Simulation summary

## P2S8 (C2/c)
r2SCAN+D4 results
volume: 25.0 Å³/atom

## CdNi4Mn7F24 (P2)
r2SCAN+U results
volume: 12.4 Å³/atom

## Sr2LaFe3O9 (P-3c1)
r2SCAN+U results
volume: 11.6 Å³/atom

## SiC2F5 (C2/m)
r2SCAN+rVV10 results
volume: 14.2 Å³/atom

## CuCr2O7 (P1)
r2SCAN+U results
volume: 13.4 Å³/atom

## AlAsO4 (C2221)
r2SCAN results
volume: 15.2 Å³/atom
experimental value: AlAsO4 (P3121): volume = 13.68 Å³/atom (diffraction)

## KLiCd3S4 (R3m)
HSEsol results
volume: 23.5 Å³/atom

## Cr2VS3 (P63/mcm)
r2SCAN+rVV10 results
volume: 15.8 Å³/atom

## Li2(H2PO4)2·H2O (P1)
r2SCAN+D4 results
volume: 9.4 Å³/atom

## O3-NaRhO2
r2SCAN+rVV10 results
volume: 10.6 Å³/atom
experimental value: volume = 10.75 Å³/atom (diffraction)

## BaSrSnS4 (P21/m)
r2SCAN+rVV10 results
volume: 28.1 Å³/atom

## Cs3CuRhO5 (C2/m)
r2SCAN results
volume: 24.5 Å³/atom

## TiO2 (Imma)
HSE06 results
volume: 18.4 Å³/atom
experimental value: TiO2 (P42/mnm): volume = 10.41 Å³/atom (diffraction)

## IrPb2 (I4/mmm)
PBE results
volume: 25.0 Å³/atom

## Na2CoVO4 (Pc)
r2SCAN results
volume: 13.4 Å³/atom

## Li14N5 (C2)
r2SCAN results
volume: 11.5 Å³/atom